When Sc3As2Se (Immm) is calculated with DFT (r2SCAN), the computed band gap is 0.00 eV.
We ran r²SCAN+U on Mn3Sr2O8 (C2/m) and found that its computed band gap is 2.02 eV.
When Ti8Se3 (C2/m) is calculated with DFT (r2SCAN), the computed band gap is 0.00 eV.
When RbDyO2 (R-3m) is calculated with DFT (r2SCAN) (remark: 4f levels left out), the computed band gap is 4.08 eV.
When PdDy2BaO5 (P4/mbm) is calculated with DFT (r2SCAN) (remark: 4f levels left out), the computed band gap is 2.51 eV.
When sternbergite (Fe2AgS3) is calculated with DFT (r2SCAN), the computed band gap is 0.95 eV.
When OsSm3O7 (Cmcm) is calculated with DFT (r2SCAN) (remark: 4f levels left out), the computed band gap is 1.28 eV.
We ran r²SCAN+U on MnSr2Ge2O7 melilite and found that its computed band gap is 2.49 eV. Measurements on it find a band gap of 3.5 eV (powder, diffuse reflectance).
We ran DFT (r2SCAN) on AuNiF (Pmn21) and found that its computed band gap is 0.00 eV.
When NaErGeO4 (Pnma) is calculated with DFT (r2SCAN) (remark: 4f levels left out), the computed band gap is 4.40 eV.
When cubic FeSrO3 is calculated with r²SCAN+U, the computed band gap is 0.00 eV. When FeSrO3 (Pm-3m) is measured, the band gap is 0.0 eV (film, ellipsometry).
We ran r²SCAN+U on PtMnTeO6 (P-31c) and found that its computed band gap is 2.43 eV.